{"formula": "cotunnite (PbCl2)", "case": "under uniaxial strain of +1.6% in the [100] direction", "xc": "SevenNet-l3i5 (machine-learned potential)", "E(ε) − E(0) [meV per atom]": 0.427, "uniaxial normal stress (compression negative) [GPa]": 0.299}
{"formula": "MoW3S2Se6", "case": "sheet, -1.5% biaxial strain in its plane", "xc": "PET-OMat-S (machine-learned potential)", "E(ε) − E(0) [meV per atom]": 6.189, "mean in-plane 2D stress (positive = tensile) [N/m]": -2.173}
{"formula": "Zn4Si3GeN8", "sg": "P1", "xc": "LAK", "calculated E_gap [eV]": 3.97}
{"formula": "L12 Ni3Ge", "sg": "No. 221", "xc": "GGA-PBE", "mean Fermi speed [10⁵ m/s]": 1.604, "Hill shear modulus [GPa]": 87.28, "E_Hill [GPa]": 227.6, "C11 [GPa]": 279.9, "C12 [GPa]": 150.2, "C44 [GPa]": 106.5, "measured": "C11 263 GPa (single crystal), C12 143 GPa (L12), C44 103 GPa (single crystal)"}
{"formula": "NbPBr", "sg": "P-6m2", "xc": "optB88-vdW", "volume per atom [A^3/atom]": 21.3}
{"formula": "D022 Al3Ta", "case": "under uniaxial strain of +1% in the [001] direction", "xc": "vdW-DF-C09", "density of states within about 0.2 eV of the Fermi energy [states/eV per atom]": 0.158, "mean Fermi speed [10⁵ m/s]": 3.470, "E(ε) − E(0) [meV per atom]": 1.305, "uniaxial normal stress (compression negative) [GPa]": 2.620}
{"formula": "Hg2CdZnS2Te2", "sg": "No. 156", "case": "biaxially strained by +1% in the (0001) plane", "xc": "LDA", "a-axis lattice constant [Å]": 4.291, "c-axis length [Å]": 27.71, "mass per unit volume [g/cc]": 6.750, "average nearest-neighbour interatomic distance [Å]": 2.513, "minimum first-shell coordination distance d_min of S [Å]": 2.301, "longest center-to-vertex distance in the S coordination polyhedron [Å]": 2.595}
{"formula": "β-BiI", "sg": "C2/m", "case": "+0.5% biaxial strain in the (100) plane", "xc": "r²SCAN+D3(BJ)", "volume per atom [A^3/atom]": 41.1, "measured": "unstrained BiI (C2/m): volume 39.78 Å³/atom (diffraction)"}
{"formula": "AuBr", "case": "sheet", "xc": "GGA-PBEsol", "VBM depth below vacuum [eV]": 5.85}
{"formula": "Pt3Ti2S2Se8", "sg": "No. 164", "case": "lattice parameters set to Zr2Pt3S2Se8 values", "xc": "LDA", "remark": "doubtful", "density of states within about 0.4 eV of the Fermi energy [states/eV per atom]": 0.355}
{"formula": "TlGaSSe", "case": "sheet", "xc": "GGA-PBE", "calculated E_gap [eV]": 0.56}
{"formula": "B3P2Sb", "sg": "No. 156", "xc": "PET-OMat-S (machine-learned potential)", "remark": "without LO-TO splitting", "highest-frequency Γ mode without LO–TO splitting [cm-1]": 776}
{"formula": "monoclinic MnLi2O3", "case": "biaxially strained by +1.5% in the (001) plane", "xc": "LDA", "remark": "doubtful", "electron effective mass m* [m_e]": 3.48}
{"formula": "PbZrSr2O6", "sg": "No. 225", "xc": "MACE-MPA-0 (machine-learned potential)", "volume per atom [A^3/atom]": 15.2}
{"formula": "alpha-TiBr3", "xc": "rev-vdW-DF2", "mass per unit volume [g/cc]": 4.453, "average nearest-neighbour interatomic distance [Å]": 2.574, "a-axis lattice constant [Å]": 6.324, "c-axis length [Å]": 18.58, "average distance from the Ti site to its 6 nearest neighbors [Å]": 2.575, "measured": "density 4.4 g/cm³, a = 6.459 Å (BiI3 type)"}
{"formula": "InAgPCl", "sg": "No. 156", "xc": "GGA-PBE", "lowest zone-centre optic mode frequency (negative when imaginary) [cm-1]": 24.49}